Calculated properties

Experiment gives Sn (I41/amd) a volume of 27.06 Å³/atom (298 K, diffraction). When β-Sn in I41/amd is calculated with DFT (PBEsol), the V/N is 26.9 Å3/atom. When spinel MgAl$_{2}$Se$_{4}$ is calculated with DFT (PBE), the formation energy per atom is -0.95 eV atom⁻¹. In experiments on KBr (Fm-3m) at ambient pressure, the volume is 35.69 Å³/atom (diffraction). When rock-salt KBr in Fm-3m (at 3 GPa) is calculated with DFT (PBE), the V/N is 32.3 Å3/atom. When W$_{7}$Nb in Pm$\bar{3}$, #200 is calculated with DFT (PBEsol), the formation energy per atom is 0.13 eV atom⁻¹. Experimentally, unstrained Cu2O (Pn-3m) has a volume of 12.96 Å³/atom (diffraction). When cuprite (Cu$_{2}$O) ((001) biaxial strain, ε = +1%) is calculated with PET-OMat-S (machine-learned potential), the V/N is 13.1 Å3/atom. In experiments on GaAs (F-43m), the volume is 22.59 Å³/atom (diffraction). When zinc-blende GaAs in F-43m is calculated with DFT-LDA, the V/N is 22.3 Å3/atom. We ran PBE+rVV10L on Ta2Nb3 in R-3m and found that its computed energy gap is 0.00 eV. Measurements on MgSe (Fm-3m) find a bulk modulus of 62.8 GPa (powder, energy-dispersive X-ray diffraction under pressure). When rock-salt MgSe in Fm-3m is calculated with DFT (PBE), the K$_{0}$ is 61 GPa. When RuNi in P-3m1 is calculated with DFT (PBEsol), the computed energy gap is 0.00 eV. We ran PW91 on HfSiC$_{2}$ in P$\bar{4}$m2, #115 ((001) biaxial strain, ε = +1.5%) and found that its strain energy is 4.573 meV per atom and its mean in-plane stress (negative in compression) is 3.559 GPa. When NaInO$_{2}$ in R$\bar{3}$m, #166 is calculated with DFT (PBEsol), the V/N is 12.5 Å3/atom. We ran DFT (PBEsol) on δ′-LiAl$_{3}$ in Pm$\bar{3}$m, #221 (same cell size and shape as ScAl$_{3}$) and found that its density of states within about 0.2 eV of the Fermi energy is 0.332 states/eV per atom and its mean magnitude of the group velocity on the Fermi surface is 11.55 10⁵ m/s. In the lab, unstrained SrS (face-centred cubic, Fm-3m) shows a band gap of 4.3 eV. When SrS in Fm-3m (on the lattice of CaS) is calculated with PBE0, the computed energy gap is 3.59 eV. When InPd$_{2}$Sb in P$\bar{6}$m2, #187 (same cell size and shape as InCu$_{2}$Sb) is calculated with DFT (PBEsol), the density of states within about 0.2 eV of the Fermi energy is 0.410 states/eV per atom, the mean magnitude of the group velocity on the Fermi surface is 8.978 10⁵ m/s, the Drude plasma energy ħω_p averaged over directions is 7.294 eV, the basal-plane Drude plasma energy ħω_p is 8.227 eV, the intraband plasma energy for polarisation parallel to the c axis is 4.922 eV and the direction-averaged ρλ is 9.047 10⁻¹⁶ Ω m². When IrAgNiAl$_{3}$ in P4mm, #99 is calculated with PET-OMat-S (machine-learned potential), the lowest optical phonon frequency at Γ (imaginary shown as negative) is 61.13 cm^-1. When ZrTi3N2 in Amm2 is calculated with DFT (r2SCAN), the longitudinal sound velocity v$_{l}$ (polycrystalline) is 8.107 km s⁻¹, the aggregate shear-wave velocity V$_{S}$ is 4.622 km s⁻¹ and the Debye temperature derived from elastic moduli is 646.6 K.